Within GGA-PBEsol, a sheet of HfPtSe3Te (remark: doubtful) is found to have a density of states within about 0.2 eV of the Fermi energy of 0.160 states/eV per atom.

YSc3O6 (space group R3) (+0.8% uniaxial strain along [0001]) was studied in GGA-PBEsol, where its a-axis lattice constant equals 5.473 Å, its c equals 14.56 Å, its theoretical density equals 4.216 g/cc, its mean nearest-neighbor separation equals 2.097 Å, its shortest center-to-vertex distance in the Y coordination polyhedron equals 2.177 Å and its largest Y–ligand distance in the first coordination shell equals 2.420 Å.

Cs5RbBr6 (space group P2/m) (cell parameters taken from Cs5RbI6) was studied in GGA-PBE, where its mean nearest-neighbor separation equals 3.957 Å and its mean first-shell distance at the Br site equals 4.219 Å.

BaGdAgTe3 (space group Cmcm) was studied in PBE+U, where its largest local spin magnetic moment μ_spin equals 6.880 μ_B.

Within PET-OMAD-S (machine-learned potential), SrHf2W2S6 (space group P4/mmm) is found to have a mean atomic volume of 19.2 A^3/atom.

Hf2ZrGeO8 (space group Pm) was studied in GGA-PBEsol, where its theoretical density equals 8.053 g/cc, its mean nearest-neighbor separation equals 1.959 Å, its a-axis lattice constant equals 5.403 Å, its b-axis lattice constant equals 3.481 Å, its c equals 7.257 Å and its angle between the a and c axes of the conventional cell equals 101.4 degrees.

Mg2TlAlI8 (space group Cmmm) was studied in HSE06@PBE, where its computed VBM–CBM gap equals 0.99 eV.

ordered Cd0.6Hg0.2Zn0.2Se (space group Cc) was studied in GGA-PBEsol, where its enthalpy of formation equals -0.51 eV per atom.

Within LAK, ordered Sn0.5Ge0.25Si0.25 (space group P-4m2) is found to have an enthalpy of formation of 0.12 eV per atom.

Cu6ZnBi (space group Pmm2) was studied in PET-OMat-S (machine-learned potential) (remark: doubtful: it relaxed to a cell whose proportions differ from the given one's by over 8%; without LO-TO splitting), where its highest Γ-point phonon frequency equals 221 cm⁻¹.

ordered Sn0.5Ge0.5Se (space group Pmc21) was studied in LDA, where its computed min. direct gap equals 0.833 eV.

Within MACE-MPA-0+D3(BJ) (machine-learned potential), ordered Ba0.5Sr0.5TiO3 (space group R3m) is found to have a mean atomic volume of 12.6 A^3/atom.

ordered Ge1.5Si1.5N4 (space group P-6) was studied in PBE0, where its computed VBM–CBM gap equals 5.19 eV.

W2MoTiSi5 (space group Cm) was studied in PET-MAD-S 1.6 (machine-learned potential), where its mean atomic volume equals 13.9 A^3/atom.

Within mBJ, BaPbTi2O6 (space group Amm2) (remark: doubtful) is found to have a hole eff. mass (directional harmonic avg.) of 1.166 m_e.

Within GGA-PBEsol, KCdSb (space group P4/nmm) is found to have a minimum optical phonon frequency ω_min at the Γ point (imaginary modes negative) of 35.79 cm⁻¹.

Within PBE+U, Ba2Mn3F10 (space group C2/m) is found to have a largest local spin magnetic moment μ_spin of 4.670 μ_B.

ordered IrNiGe0.75Si1.25 (space group Pm) (sheared by +5.4% between the [100] and [001] axes) was studied in r²SCAN, where its density of states within about 0.4 eV of the Fermi energy equals 0.313 states/eV per atom.

ordered Ge0.5Si0.5O2 (space group P63) (biaxial ε∥ = -0.5%, (0001) plane) was studied in GGA-PBE, where its hole eff. mass (directional harmonic avg.) equals 2.191 m_e, its energy difference ΔE with respect to the unstrained lattice equals 0.247 meV atom⁻¹ and its ⟨σ∥⟩ (tension positive) equals -0.360 GPa.

Within LDA, BiSbTe3 (space group P21/m) (-0.5% biaxial strain in the (001) plane) is found to have an energy difference ΔE with respect to the unstrained lattice of 0.327 meV atom⁻¹ and a ⟨σ∥⟩ (tension positive) of -0.341 GPa.

Within LDA, a sheet of C (+2.4% biaxial strain in its plane) is found to have a minimum optical phonon frequency ω_min at the Γ point (imaginary modes negative) of 840.2 cm⁻¹.

HfNi2Si2 (space group I4/mmm) (+2% biaxial strain in the (001) plane, other dimensions held) was studied in PET-OMAD-S (machine-learned potential), where its energy difference ΔE with respect to the unstrained lattice equals 11.15 meV atom⁻¹ and its ⟨σ∥⟩ (tension positive) equals 6.437 GPa.

VPtSe2Te2 (space group P2/m) was studied in GGA-PBE, where its computed VBM–CBM gap equals 0.00 eV.

Within GGA-PBEsol, NbVO4 (space group I-4m2) (at 5 GPa) is found to have an a-axis lattice constant of 3.881 Å, a c of 9.018 Å, a theoretical density of 5.082 g/cc, a mean nearest-neighbor separation of 1.958 Å and a ⟨d⟩ from the Nb site to its 6 NNs of 1.973 Å.

Within EAM (force field), NiAl (space group R-3m) (+1.6% biaxial strain in the (0001) plane) is found to have a mean atomic volume of 12.5 A^3/atom. In the lab, unstrained NiAl (Pm-3m) shows a volume of 11.96 Å³/atom (diffraction).

Ga3SeS2 (space group C2/m) (+1.6% equibiaxial strain in (010), other strain components zero) was studied in LDA, where its computed VBM–CBM gap equals 1.00 eV.

Within HSE06@PBE, CdSnO3 (space group R32) (cell parameters taken from ZnSnO3) is found to have a computed min. direct gap of 2.676 eV. Experiment gives unstrained CdSnO3 (Pnma) a band gap of 3.0 eV (powder).

Within r²SCAN, NiTi2 (space group Fm-3m) is found to have a density of states within about 0.2 eV of the Fermi energy of 1.585 states/eV per atom and a ⟨vF⟩ of 2.110 10⁵ m/s.

Within SevenNet-l3i5 (machine-learned potential), ScBi2TiO6 (space group R3) is found to have a mean atomic volume of 13.4 A^3/atom.

WSnSi (space group Cm) was studied in r²SCAN, where its theoretical density equals 11.07 g/cc, its mean nearest-neighbor separation equals 2.663 Å, its a-axis lattice constant equals 9.164 Å, its b-axis lattice constant equals 3.393 Å, its c equals 13.39 Å and its angle between the a and c axes of the conventional cell equals 107.7 degrees.

Within PET-OMat-S (machine-learned potential), zinc-blende CdSe (space group F-43m) (+3% uniaxial strain along [001], other dimensions held) (remark: without LO-TO splitting) is found to have a highest Γ-point phonon frequency of 148 cm⁻¹. Experimentally, unstrained CdSe (zincblende, F-43m) has a zone-centre TO phonon of 169 cm⁻¹ (300 K).

Within GGA-PBEsol, GeSi2 (space group P3m1) (cell parameters taken from SnSi2) is found to have an elastic constant C33 of 107.2 GPa, an elastic constant C44 of 44.57 GPa, a ν (Hill average) of 0.043, a polycrystalline longitudinal sound velocity of 5.874 km/s, a vt (polycrystal) of 4.059 km/s and an elastic-constant Debye temperature TD of 452.5 K.